First-principles data

r²SCAN run on LiAsSe2 [Cc] finished: minimum direct band gap in r2SCAN (starting point of the model) = 1.15 eV [measured: band gap 1.11 eV (powder)]
r²SCAN run on Zn2SeIBr [#44] finished: minimum direct band gap in r2SCAN (starting point of the model) = 2.36 eV
r²SCAN run on WO2Br2 [#9] finished: minimum direct band gap in r2SCAN (starting point of the model) = 1.52 eV
r²SCAN run on RaThN2 [#194] finished: minimum direct band gap in r2SCAN (starting point of the model) = 0.86 eV
r²SCAN run on BaHgTeS [#36] finished: minimum direct band gap in r2SCAN (starting point of the model) = 1.08 eV
r²SCAN run on K2O [P-62m] finished: minimum direct band gap in r2SCAN (starting point of the model) = 2.97 eV
r²SCAN run on chalcopyrite AgGaS2 [#122] finished: minimum direct band gap in r2SCAN (starting point of the model) = 1.57 eV [measured: band gap 2.76 eV (298 K)]
r²SCAN run on PbCrO4 [#141] finished: minimum direct band gap in r2SCAN (starting point of the model) = 1.95 eV [measured: PbCrO4 (monazite, monoclinic P21/n, P21/c): band gap 2.3 eV (optical absorption)]
r²SCAN run on Cu2ZnGa2Se5 [#5] finished: minimum direct band gap in r2SCAN (starting point of the model) = 0.60 eV
r²SCAN run on BaSr2NiO4 [#71] finished: minimum direct band gap in r2SCAN (starting point of the model) = 2.04 eV
r²SCAN run on K2CaSnTe4 [#121] finished: minimum direct band gap in r2SCAN (starting point of the model) = 1.32 eV
r²SCAN run on CuGaAlSbTe2 [#44] finished: minimum direct band gap in r2SCAN (starting point of the model) = 0.47 eV
r²SCAN run on KMgSb [#216] finished: minimum direct band gap in r2SCAN (starting point of the model) = 1.16 eV
r²SCAN run on tetragonal BiOCl [#129] finished: minimum direct band gap in r2SCAN (starting point of the model) = 3.46 eV [measured: smallest direct gap 3.5 eV (298 K, optical absorption)]